Computed values

Within r²SCAN0, tetragonal YbVO4 (I41/amd) is found to have a calculated least direct gap of 5.68 eV. In experiments on it, the optical gap is 3.79 eV (at an unstated temperature, by optical absorption, on a single crystal).

half-Heusler DyNiSb was studied in revPBE (remark: 4f levels left out), where its calculated least direct gap equals 1.14 eV.

monoclinic MnWO4 (P2/c) was studied in BEEF-vdW, where its calculated least direct gap equals 1.80 eV.

Within RPBE, orthorhombic Tl2Cu2SnS4 (Ibam) is found to have a calculated least direct gap of 0.69 eV.

Within GGA-PBE, rock salt CsH is found to have a calculated least direct gap of 2.36 eV. In the lab, it shows a band gap of 4.4 eV (at zero pressure).

cubic Na2MoO4 (Fd-3m) was studied in revPBE, where its calculated least direct gap equals 4.35 eV. Experimentally, Na2MoO4 (Fd-3m) has an optical gap of 4.57 eV (absorption edge from [F(R)hv]^2 plot, UV-Vis diffuse reflectance).

α-MnS (Fm-3m) was studied in BEEF-vdW, where its calculated least direct gap equals 1.53 eV.

Heusler Ru2TiSn (Fm-3m) was studied in HSE06, corrected for spin-orbit coupling, where its calculated least direct gap equals 0.70 eV.